compound	space group	system	theory	remark	result	measured
Zr$_{4}$MgGeC$_{2}$	P-6m2	-	PBE	-	ρ 5.663 g/cm³; avg. NN distance r$_{NN}$ 2.500 Å; lattice parameter along the a axis 3.330 Å; lattice parameter c 14.83 Å; average Mg-site bond length (12 nearest neighbors) 3.329 Å	-
goethite (HFeO2)	Pnma	spins ferromagnetic	PBEsol	doubtful	DOS within ~0.4 eV of E$_{F}$ 0.651 states/eV per atom; spin polarisation near the Fermi level -21.79 %	-
ScTaAl$_{2}$As$_{2}$	F222	-	PET-OMAD-S (machine-learned potential)	-	formation energy per atom -0.46 eV/atom	-
Mn2SSe	C222	-	TPSS	doubtful	hole effective mass (harmonic mean over directions) 1.719 m_0	-
ScAlO$_{3}$ (scandium aluminate)	R3c	+2% uniaxial deformation along [1-100], cell otherwise fixed	r2SCAN	-	calculated bandgap energy 5.14 eV	-
HfZr3O8	P1	-	PBEsol	-	calculated lowest direct bandgap 3.685 eV	-
MgY$_{2}$Te$_{4}$	P-6m2	-	PBE	-	average volume per atom 40.8 Å³ per atom	-
BiCl$_{3}$ (bismuth chloride)	-	2D form, +2.4% equibiaxial in-plane strain	PBEsol	-	electron affinity χ 4.47 eV	-
Pb$_{3}$HfTi$_{2}$O$_{9}$	Cmmm	-	rSCAN	doubtful: it includes the strain energy of another functional's geometry	formation energy per atom -2.66 eV/atom	-
Ta$_{2}$O$_{5}$ (tantalum pentoxide)	Cm	+4.5% uniaxial deformation along [001], cell otherwise fixed	HSE06@PBE	-	calculated bandgap energy 4.77 eV	unstrained Ta2O5 (phase not stated): band gap = 3.9 eV
Pb$_{2}$HfGeN$_{4}$	Cm	uniaxially strained by +3% along [100]	WC	-	CBM effective mass 0.52 m_0	-
ordered SrHf$_{0.5}$Zr$_{0.5}$O$_{3}$	P4/mcc	+0.75% (001) biaxial strain	PBE	-	lattice strain perpendicular to the (001) planes -0.374 %	-
TaMoS3Se	P3m1	-	r2SCAN+rVV10	doubtful: it includes the strain energy of another functional's geometry	formation energy per atom -1.03 eV/atom	-
MnFeP$_{2}$	Pmc2$_{1}$	-	AM05	-	calculated bandgap energy 0.00 eV	-
scacchite (manganese(II) chloride)	R-3m	-	rVV10	not the ground state	Hill shear modulus 12.01 GPa; modulus of elasticity (Hill average) 31.23 GPa; stiffness matrix element C11 65.06 GPa; stiffness matrix element C12 23.30 GPa; stiffness matrix element C13 12.53 GPa; stiffness matrix element C33 29.79 GPa	-
Au$_{2}$SO$_{4}$ (gold(I) sulfate)	Fddd	-	PBE+D3	doubtful	hole effective mass (harmonic mean over directions) 1.211 m_0	-
MnCoS	P4/nmm	-	SevenNet-l3i5 (machine-learned potential)	-	average volume per atom 13.6 Å³ per atom	-
TaVNb$_{2}$O$_{10}$	Cm	-	PBEsol	-	hole effective mass (harmonic mean over directions) 2.884 m_0	-
ordered In$_{0.75}$Ga$_{0.25}$Se$_{0.75}$S$_{0.25}$	P3m1	-2.4% (0001) biaxial strain	HSE06	-	calculated bandgap energy 1.72 eV	-
NbP (niobium phosphide)	I4$_{1}$md	-	PBE	without LO-TO splitting	highest phonon wavenumber at q = 0 (without LO–TO splitting) 385 cm⁻¹	highest zone-centre phonon = 389.2 cm⁻¹ (non-centrosymmetric body-centred tetragonal (NbAs type), single crystal, 300 K, polarized micro-Raman)
ordered Rb$_{0.5}$K$_{0.5}$Au	Fm-3m	at 4 gigapascals	PBEsol	without LO-TO splitting	highest phonon wavenumber at q = 0 (without LO–TO splitting) 139 cm⁻¹	-
Mn$_{3}$SSe$_{2}$	C2/m	+1.5% (010) biaxial strain	LAK	-	maximum atom-resolved spin moment 4.320 μB	-
Ga3AlAs3Sb	Cm	-1.6% uniaxial strain along [001]	PBEsol	-	CBM effective mass 0.04 m_0	-
ordered Sn$_{0.125}$Si$_{0.375}$Ge$_{0.5}$	R3m	-2.4% (10-10) biaxial strain	LDA	-	average volume per atom 21.7 Å³ per atom	-
PtAgCu3	R3m	+3.6% biaxial strain in the (11-20) plane, other dimensions held	EAM (force field)	-	energy relative to the unstrained structure 27.67 meV/atom; avg. in-plane stress (+ = tension) 8.511 GPa	-
LuSiGeNbO8	I-4m2	-	optB88-vdW	-	CBM effective mass 2.38 m_0	-
ordered Ga$_{0.75}$Al$_{0.25}$Sb$_{0.5}$As$_{0.5}$	Cm	-	AM05	doubtful: it includes the strain energy of another functional's geometry	formation energy per atom -0.18 eV/atom	-
ordered Si$_{0.1}$Ge$_{0.9}$	Imm2	-	PET-OMat-S (machine-learned potential)	-	bulk modulus K 58 GPa	-
CdMnS$_{2}$	P3m1	-	PET-OMat-S (machine-learned potential)	not the ground state	total energy with respect to the Cm structure 11.71 meV/atom	-
PbSiGe$_{2}$	P3m1	-	PBE	-	DOS within ~0.2 eV of E$_{F}$ 0.182 states/eV per atom	-
LaAl$_{2}$BO$_{6}$	R32	-	MACE-MPA-0 (machine-learned potential)	-	formation energy per atom -2.73 eV/atom	-
ordered MgScAl$_{0.5}$Ga$_{0.5}$O$_{4}$	Pm	uniaxially strained by +1.6% along [100]	revPBE	-	calculated lowest direct bandgap 4.011 eV	-